Calculated properties

ScInAl2N4 in Cmmm, under an applied pressure of 6 GPa; HSE06; lattice constant a 6.088 Å; b-axis lattice constant 8.620 Å; c 3.067 Å; ρ_calc 5.566 g/cm3; average nearest-neighbour interatomic distance 2.144 Å; minimum first-shell distance around Al 2.155 Å
SrLaZn2Si2 in Pmma; r2SCAN; lattice constant a 8.936 Å; b-axis lattice constant 4.230 Å; c 7.322 Å; ρ_calc 4.962 g/cm3; average nearest-neighbour interatomic distance 2.718 Å
CBrN in Pmmn; HSE06+D3; lattice constant a 4.143 Å; b-axis lattice constant 6.045 Å; c 5.740 Å; ρ_calc 2.447 g/cm3; average nearest-neighbour interatomic distance 1.363 Å; minimum first-shell distance around N 1.157 Å; vs observed: density = 2.015 g/cm³ (293 K)
Sc2TiBiO6 in R3; r2SCAN; lattice constant a 5.475 Å; c 14.51 Å; ρ_calc 5.855 g/cm3; average nearest-neighbour interatomic distance 2.044 Å
beta-lead(II) oxide in Pbcm; r2SCAN+rVV10; lattice constant a 5.917 Å; b-axis lattice constant 5.501 Å; c 4.721 Å; ρ_calc 9.646 g/cm3; average nearest-neighbour interatomic distance 2.234 Å; minimum first-shell distance around O 2.234 Å; vs observed: a = 5.891, b = 5.489, c = 4.775 Å (diffraction, on the paper's own axes), density = 9.6 g/cm³ (β, orthorhombic (massicot))
CH6BF4N3 in R3m, under an applied pressure of 4 GPa; HSE06+D3; lattice constant a 7.215 Å; c 7.684 Å; ρ_calc 2.112 g/cm3; average nearest-neighbour interatomic distance 1.156 Å; minimum first-shell distance around F 1.381 Å; d_max from F to its first coordination shell 1.403 Å; vs observed: CH6BF4N3 (R3m) at ambient pressure: a = 7.452, c = 9.105 Å (diffraction)
AuPd3 in Cmmm, under an applied pressure of 1.5 GPa; r2SCAN; lattice constant a 5.582 Å; b-axis lattice constant 7.934 Å; c 2.789 Å; ρ_calc 13.88 g/cm3; average nearest-neighbour interatomic distance 2.789 Å; minimum first-shell distance around Au 2.789 Å
Sr4Ag3Sn in Pmm2, biaxial ε∥ = +2%, (001) plane; r2SCAN; lattice constant a 4.613 Å; b-axis lattice constant 4.930 Å; c 11.76 Å; ρ_calc 4.922 g/cm3; average nearest-neighbour interatomic distance 3.136 Å; minimum first-shell distance around Sn 2.956 Å